{"compound": "PtNi3Al4 (1 0 0) surface", "space_group": "I4/mmm", "system": "film thickness 4.1 Å", "method": "HISS", "density of states within about 0.2 eV of the Fermi energy [states/eV per atom]": 0.404}
{"compound": "beta-diniobium carbide (10-10) surface", "space_group": "P-31m", "system": "film thickness 20.2 Å", "method": "rev-vdW-DF2", "density of states within about 0.2 eV of the Fermi energy [states/eV per atom]": 0.521}
{"compound": "LiCa3SbO6", "space_group": "R-3c", "system": "zinc on the calcium site, 1/12 substitution", "method": "r2SCAN", "energy of substitution [eV]": 4.27}
{"compound": "nickel arsenic sulfide", "space_group": "P213", "system": "neutral sulfur-on-arsenic antisite, 24 atoms per supercell", "method": "v2-sregTM", "density of states within about 0.4 eV of the Fermi energy [states/eV per atom]": 0.536}
{"compound": "ZrTaIr2Si2", "space_group": "P21/m", "system": "Al substituting for Si (9-fold site), 1 in 8", "method": "PET-OMAD-S (machine-learned potential)", "energy of substitution [eV]": 0.94}
{"compound": "TiPt8", "space_group": "I4/mmm", "method": "r2SCAN", "average volume per atom [Å³ per atom]": 15.2, "experiment": "volume = 14.96 Å³/atom (diffraction)"}
{"compound": "Pd4Cu", "space_group": "Fmmm", "method": "BEEF-vdW", "calculated E_g [eV]": 0.00}
{"compound": "Sr2TiPd3As4", "space_group": "P-4m2", "system": "Ba substituting for Sr, 10% Ba", "method": "HSE06", "density of states within about 0.4 eV of the Fermi energy [states/eV per atom]": 0.303}
{"compound": "Ru2PtNiAl4", "space_group": "P4mm", "method": "r2SCAN", "heat of formation [eV per atom]": -0.82}
{"compound": "VPd7", "space_group": "I4/mmm", "method": "SevenNet-l3i5 (machine-learned potential)", "bulk modulus [GPa]": 161}
{"compound": "HfZr2PtSe8", "space_group": "P2/m", "method": "HSE06+D3(BJ)", "calculated largest eigenvalue gap in the neighborhood of the Fermi level [eV]": 1.034, "calculated E_gap (HOMO-LUMO) [eV]": 1.034}
{"compound": "Ta2GaC MAX phase", "space_group": "P63/mmc", "system": "lithium on the gallium site, 1/8 substitution", "method": "PET-OMat-S (machine-learned potential)", "energy of substitution [eV]": 1.17}
{"compound": "A15 Ti3Pt", "method": "HSE03", "Poisson's ratio (Voigt–Reuss–Hill average)": 0.366, "longitudinal sound speed in the polycrystalline material [km/s]": 5.210, "S-wave velocity of the polycrystalline material [km/s]": 2.396, "elastic-constant Debye temperature T_D [K]": 320.6}
{"compound": "tin disulfide", "space_group": "I41/amd", "system": "sodium on the tin site, 1/8 substitution", "method": "PBEsol", "energy of substitution [eV]": 1.47}
{"compound": "Hg3ZnSe4", "space_group": "I-42m", "method": "r2SCAN+SOC", "remark": "doubtful: it includes the strain energy of another functional's geometry", "heat of formation [eV per atom]": -0.42}
{"compound": "Sc2Rh4Ag2B", "space_group": "I4/mmm", "method": "HISS", "stiffness matrix element C33 [GPa]": 249.3, "stiffness matrix element C44 [GPa]": 63.90, "Poisson's ratio (Voigt–Reuss–Hill average)": 0.331, "longitudinal sound speed in the polycrystalline material [km/s]": 5.290, "S-wave velocity of the polycrystalline material [km/s]": 2.660, "elastic-constant Debye temperature T_D [K]": 362.2}
{"compound": "Ba2SrTaO6 (0 1 0) surface", "space_group": "C2/m", "system": "film thickness 6.0 Å", "method": "PBEsol", "surface energy γ [J/m2]": 0.80}
{"compound": "V3Ga2N", "space_group": "P4132", "system": "chlorine on the nitrogen site, 1/4 substitution", "method": "HSE06", "density of states within about 0.4 eV of the Fermi energy [states/eV per atom]": 0.407}
{"compound": "D022 VPt3", "space_group": "I4/mmm", "method": "HSE06", "density of states within about 0.4 eV of the Fermi energy [states/eV per atom]": 0.598, "spin polarization ratio near the Fermi energy [%]": 40.20, "largest atomic spin magnetic moment [μB]": 1.910, "experiment": "VPt3 (phase not stated): ordered moment = 1 μB (for V, 1.7 K, atomically ordered)"}
{"compound": "Ba3Sr2Sb3", "space_group": "P63/mcm", "method": "r2SCAN", "density of states within about 0.4 eV of the Fermi energy [states/eV per atom]": 0.374}
{"compound": "tricalcium silicate", "space_group": "P63mc", "system": "germanium on the silicon site, 1/4 substitution", "method": "r2SCAN+SOC", "energy of substitution [eV]": 3.77}
{"compound": "AgCrTiS4", "space_group": "P2/m", "system": "neutral native chromium interstitial, 28-atom supercell, elemental reference states", "method": "OFR2", "remark": "doubtful: it includes the strain energy of another functional's geometry", "energy of formation [eV]": 0.44}
{"compound": "Hf8C4N3", "space_group": "C2/m", "method": "r2SCAN", "unit-cell edge length a [angstrom]": 9.161, "unit cell dimension b [angstrom]": 9.179, "c lattice constant [angstrom]": 6.481}
{"compound": "PdAsO4 (1 1 0) surface", "space_group": "I41md", "system": "film thickness 9.2 Å", "method": "r2SCAN", "WF [eV]": 7.35}
{"compound": "GeSSe", "space_group": "Pmm2", "system": "sheet, 2 layers", "method": "optB88-vdW", "energy of cleavage [J/m2]": 0.38}
{"compound": "BaPd5Au7", "space_group": "Imm2", "system": "Pt substituting for Pd (next to 7 Au and 3 Pd), 20% Pt", "method": "PBEsol", "density of states within about 0.4 eV of the Fermi energy [states/eV per atom]": 0.516}
{"compound": "PtS2", "space_group": "Pbca", "system": "sheet, 2 layers", "method": "r2SCAN+rVV10", "average nearest-neighbour interatomic distance [angstrom]": 2.182, "thickness d from the bottommost to the topmost atom [angstrom]": 5.292, "mean spacing of neighbouring layers [angstrom]": 3.997}
{"compound": "calcium pyroniobate (1 1 0) surface", "space_group": "C2/m", "system": "film thickness 5.5 Å", "method": "vdW-DF3-opt1", "electron affinity (EA) [eV]": 3.06}
{"compound": "Ba3Sc2ZrO9", "space_group": "P-3m1", "system": "neutral O interstitial, 30-atom cell, from the pure elements", "method": "r2SCAN", "energy of formation [eV]": 0.80}
{"compound": "HfNb2Si2", "space_group": "P4/mbm", "system": "(100) surface, 6.8 Å film", "method": "vdW-DF-C09", "remark": "doubtful: it includes the strain energy of another functional's geometry", "surface energy γ [J/m2]": 3.09}
{"compound": "SnGe12Si3", "space_group": "P3m1", "system": "arsenic on the silicon site (site 2 of 3), 1/9 substitution", "method": "r2SCAN", "energy of substitution [eV]": 0.48}
{"compound": "PdNiIn3", "space_group": "P-3m1", "method": "HSE06", "density of states within about 0.2 eV of the Fermi energy [states/eV per atom]": 0.258}